Calculated properties

- germanium monosulfide (space group P3m1, No. 156): SCAN+rVV10 volume 24 A^3/atom; vs experiment: GeS (Pnma): volume 20.48 Å³/atom (diffraction)
- K2RbCsI4 (space group P2/m, No. 10): LDA volume 44 A^3/atom
- Al2GaAs2Sb (space group I-4m2, No. 119), +2.25% [100] uniaxial strain: PBEsol volume 25 A^3/atom
- 3R-MoS2 (space group R3m), +1% uniaxial strain along [1-100]: HSE06+D3 volume 18 A^3/atom; vs experiment: unstrained MoS2 (R3m): volume 17.61 Å³/atom (diffraction)
- ZrSn2Se5Te (space group Cm, No. 8): r2SCAN+D3(BJ) volume 27 A^3/atom
- CuAu2 (space group I4/mmm, No. 139): LDA volume 15 A^3/atom
- Al3V2 (space group C2/m, No. 12): PET-OMAD-S (machine-learned potential) volume 14 A^3/atom
- Mg2MoO5 (space group Cmcm): SevenNet-0 (machine-learned potential) volume 12 A^3/atom
- BaNa2P2 (space group I4/mmm, No. 139): WC volume 24 A^3/atom
- PtIrMoW (space group Pmmm, No. 47): LDA volume 15 A^3/atom
- MoSi5C6 (space group P3m1, No. 156): GFN1-xTB (tight binding) volume 12 A^3/atom
- ZnCa3 (space group P-6m2, No. 187): BEEF-vdW volume 37 A^3/atom